DFT results

Crystal & Space group & Case & Theory & Remark & Result & observed \\
\hline
CoNi3GeSi3 & R3 & +3% biaxial strain in the (0001) plane, other dimensions held & DFT (LDA) & - & density of states within about 0.2 eV of the Fermi energy 0.435 states/eV per atom & - \\
hexagonal CrCo5 & P-62m & - & DFT (PBEsol) & doubtful & ΔE_f 0.0 eV/atom & - \\
monoclinic Te2O2SeS & Pm & - & DFT (LDA) & - & average electron effective mass 0.27 mₑ & - \\
Mg2Cd4Se2S3Te & Cm & +5.4% shear strain between [100] and [010] & hybrid DFT (HSE06) & - & calculated VBM–CBM gap 1.8 eV & - \\
trigonal Ga4TeSe2S & P3m1 & - & PBEsol+D3(BJ) & - & average electron effective mass 0.13 mₑ & - \\
CuInTe2 & R3m & - & DFT (r2SCAN) & - & transverse sound velocity v_t of the polycrystalline aggregate 1.792 km s⁻¹; Debye temperature from elastic constants 191.8 K & CuInTe2 (I-42d): transverse speed of sound 1.85 km/s (at room temperature, by ultrasonic pulse-echo, on a polycrystal), Debye temperature 195 K (calorimetric, specific heat) \\
orthorhombic Sc3InB2N6 & Amm2 & - & DFT (PBEsol) & - & cell volume per atom 10 Å³/atom & - \\
rhombohedral lithium hydrogen difluoride & R-3m & - & N12 & - & ΔE_f -2.4 eV/atom & formation enthalpy -938.05 kJ/mol \\
tetragonal barium titanium oxide & - & strained +1.8% in shear between [100] and [001] & DFT (r2SCAN) & - & onset of the high-absorption region (α ≥ 10/μm) 3.271 eV; reflectance R at λ = 589 nm 18.51 %; real refractive index (589 nm) 2.510; extinction coefficient k at 589 nm 0.000; real refractive index (193 nm) 1.896; extinction coefficient k at 193 nm 0.782 & unstrained BaTiO3 (P4mm): refractive index 2.365 (at 546 nm) \\
Cr6N & P-31m & - & DFT (PBEsol) & - & ΔE_f -0.1 eV/atom & - \\
monoclinic Ca2TiSnPN3 & Pm & biaxially strained by -2.4% in the (001) plane & hybrid DFT (HSE06) & - & calculated VBM–CBM gap 0.6 eV & - \\
GaB4NP4 & R3m & - & DFT (LDA) & doubtful: it includes the strain energy of another functional's geometry & ΔE_f -0.2 eV/atom & - \\
tetragonal Pd6NiBi & P4/mmm & under uniaxial strain of +2% in the [001] direction & PBEsol+SOC & - & total magnetic moment per atom 0.2 μ_B/atom & - \\
trigonal Mo2IrO6 & P-3m1 & under 2.5 GPa pressure & DFT (PBEsol) & not the ground state & cell volume per atom 10 Å³/atom & - \\
Nb5Ni & Cmmm & - & DFT (r2SCAN) & - & calculated VBM–CBM gap 0.0 eV & - \\
tetragonal Ca2Lu2O5 & P4/mmm & - & SOGGA & - & lowest ω_opt(Γ) (< 0 if imaginary) -162.9 cm-1 & - \\
NiCu6 & C2/m & - & MACE-MPA-0 (machine-learned potential) & - & Voigt–Reuss–Hill shear modulus 51.55 GPa; VRH Young's modulus 137.5 GPa; ν (Hill average) 0.334; isotropic aggregate V_P 4.844 km s⁻¹; transverse sound velocity v_t of the polycrystalline aggregate 2.419 km s⁻¹; Debye temperature from elastic constants 354.4 K & - \\
orthorhombic Ni5Ag3 & Fmmm & under uniaxial strain of -3.6% in the [100] direction & DFT (LDA) & - & calculated VBM–CBM gap 0.0 eV & - \\
Mn6Te5S & R3 & +1.6% uniaxial strain along [11-20], other dimensions held & HISS & - & total magnetic moment per atom 0.0 μ_B/atom & - \\
stannite Cu2HgSnSe4 & - & - & PET-OMat-S (machine-learned potential) & - & cell volume per atom 25 Å³/atom & volume 24.25 Å³/atom (diffraction) \\
tetragonal YTiVIr2 & I-4m2 & - & DFT (r2SCAN) & - & density of states within about 0.2 eV of the Fermi energy 0.717 states/eV per atom & - \\
monoclinic Pt5Ni7 & P2 & - & MACE-MPA-0 (machine-learned potential) & - & lowest ω_opt(Γ) (< 0 if imaginary) 62.03 cm-1 & - \\
AuZn8 & I4/mmm & - & DFT (r2SCAN) & - & cell volume per atom 15 Å³/atom & - \\
Al7P2As3Bi2 & R3m & +0.8% biaxial strain in the (0001) plane & SG4 & - & density of states within about 0.4 eV of the Fermi energy 0.096 states/eV per atom; energy relative to the unstrained structure 1.144 meV atom⁻¹; direction-averaged in-plane stress σ_ip (positive for tension) 1.004 GPa & - \\
MgYNO & Pca21 & - & DFT (r2SCAN) & - & bulk modulus B_0 126 GPa & - \\
tetragonal VCu3 & P4/mmm & - & MACE-MPA-0 (machine-learned potential) & - & cell volume per atom 12 Å³/atom & - \\
monoclinic TiMnO4 & P21/c & biaxially strained by -2% in the (001) plane & DFT (r2SCAN) & - & cell volume per atom 10 Å³/atom & - \\
orthorhombic LaYbSe2S & Cmc21 & under uniaxial strain of +2.25% in the [010] direction, other dimensions fixed & DFT (r2SCAN) & 4f levels left out & harmonic average of the effective mass of holes over crystal directions 0.535 mₑ; energy relative to the unstrained structure 3.665 meV atom⁻¹; σ_uniaxial (tensile > 0) 2.045 GPa & - \\
rhombohedral V6C3B & R3 & keeping the V6C3N lattice & WC & - & calculated VBM–CBM gap 0.0 eV & - \\
tetragonal Cu2YMnSe4 & I-42m & - & MS-PBEl & - & total magnetic moment per atom 0.5 μ_B/atom & - \\
trigonal HfZrSbAs & P-3m1 & - & hybrid DFT (HSE06) & - & calculated VBM–CBM gap 0.0 eV & - \\
hexagonal Hf3Co2Ni3 & P-62m & - & hybrid DFT (HSE06) & - & calculated VBM–CBM gap 0.0 eV & - \\